Simulation summary

| Crystal | Space group | Case | Functional | Remark | Result | measured |
|---|---|---|---|---|---|---|
| rock-salt MgS | #225 | - | DFT-r2SCAN | - | volume 18 Å³ per atom | volume = 17.61 Å³/atom (diffraction) |
| ordered In0.5GaAl0.5O3 | #146 | - | MACE-MPA-0 (machine-learned potential) | - | formation energy -2.2 eV per atom | - |
| cubic perovskite PbCsBr3 | - | - | DFT-PBEsol | - | volume 40 Å³ per atom | volume = 40.45 Å³/atom (diffraction) |
| VTi2ZrSi4 | #47 | - | PET-OMAD-S (machine-learned potential) | - | formation energy -0.5 eV per atom | - |
| NbTa2CN2 | #38 | - | PET-MAD-S 1.6 (machine-learned potential) | - | formation energy -1.0 eV per atom | - |
| BiSbSe2Te | - | sheet, two layers, parallel, Se over Te | HSEsol | doubtful | electron affinity 4.8 eV | - |
| ordered ZnS0.75Se0.25 | #8 | - | DFT-r2SCAN | - | volume 20 Å³ per atom | - |
| WSTe | - | freestanding sheet, bilayer, 180° twist, S above a hollow site | DFT-r2SCAN | doubtful | ionization potential 3.2 eV | - |
| MoSSe | - | freestanding sheet, bilayer, 0° twist, S at the hollow site | DFT-HSE06 | - | calculated smallest direct gap 1.540 eV | - |
| CrPCl | - | freestanding sheet, bilayer, one layer rotated by 180°, P directly above Cr | rev-vdW-DF2 | doubtful | work function 6.4 eV | - |
| ordered Ge0.5Si0.5O2 | #31 | - | DFT-PBEsol | - | hole mass (harmonic mean over directions) 1.275 m_e | - |
| Zr2Ta2Si3Ge | Pm | - | optB88-vdW | - | density of states within about 0.4 eV of the Fermi level 0.477 states/eV per atom | - |